{"formula": "GaTeCl", "sg": "Pnnm", "case": "sheet, 2 layers", "xc": "PBEsol+D3(BJ)", "electron affinity (EA) [eV]": 4.0}
{"formula": "KCl (potassium chloride)", "case": "(001) surface plane, 9.3 Å thick layer", "xc": "PBE0@PBE", "electron affinity (EA) [eV]": 0.7, "measured": "KCl (Fm-3m): electron affinity 0.4 eV"}
{"formula": "Cd3HgSeTe3", "sg": "R3m", "case": "(11-20) surface, 11.3 Å film", "xc": "PBE", "electron affinity (EA) [eV]": 3.9}
{"formula": "HfZrO4 (hafnium zirconium oxide)", "sg": "Pmmn", "case": "(100) surface plane, 7.1 Å thick layer", "xc": "HSE06@PBE", "electron affinity (EA) [eV]": 1.6}
{"formula": "Bi4S3Se3", "sg": "C2/m", "case": "2D sheet, thickness of 2 layers", "xc": "PBE+D3(BJ)", "electron affinity (EA) [eV]": 5.2}
{"formula": "InGaO2 (indium gallium oxide)", "case": "2D sheet", "xc": "PBEsol", "remark": "doubtful", "electron affinity (EA) [eV]": 6.8}
{"formula": "HfTiO4 (hafnium titanium oxide)", "sg": "Pc", "case": "(010) surface plane, 9.9 Å thick layer", "xc": "PBEsol", "electron affinity (EA) [eV]": 4.2}
{"formula": "SnSiC2 (11-20) surface", "sg": "P3m1", "case": "8.4 Å thick layer", "xc": "PBE0@PBE", "electron affinity (EA) [eV]": 4.0}
{"formula": "MgHgSeTe (11-20) surface", "sg": "R3m", "case": "8.9 Å thick layer", "xc": "PBEsol", "electron affinity (EA) [eV]": 4.0}
{"formula": "GeSSe", "case": "neutral selenium-on-sulfur antisite in a sheet, simulation box of 48 atoms", "xc": "r2SCAN", "remark": "doubtful", "electron affinity (EA) [eV]": 5.9}
{"formula": "HfWO4", "sg": "Pmn21", "case": "(100) surface, 6.1 Å film", "xc": "r2SCAN", "electron affinity (EA) [eV]": 3.3}
{"formula": "SnSiO4 (010) surface", "sg": "Cmmm", "case": "9.7 Å thick layer", "xc": "PBEsol", "electron affinity (EA) [eV]": 5.7}
{"formula": "GeSiN2O", "case": "(100) film, about 10 Å thick (on the ordered crystal's own axes), with As for the outermost N", "xc": "PBE0@PBE", "electron affinity (EA) [eV]": 3.2}
{"formula": "InSe (indium selenide)", "sg": "R3m", "case": "2D sheet, thickness of 3 layers", "xc": "PBE+D3(BJ)", "electron affinity (EA) [eV]": 4.6, "measured": "InSe (layered, R3m): electron affinity 4.45 eV (few layers)"}
{"formula": "In2GaAs3 (indium gallium arsenide)", "sg": "P3m1", "case": "(11-20) surface plane, 8.4 Å thick layer", "xc": "PBEsol", "electron affinity (EA) [eV]": 4.0}
{"formula": "ScInAl2N4 (scandium indium aluminum nitride)", "sg": "P3m1", "case": "(11-20) surface plane, 8.3 Å thick layer", "xc": "PBE", "electron affinity (EA) [eV]": 3.3}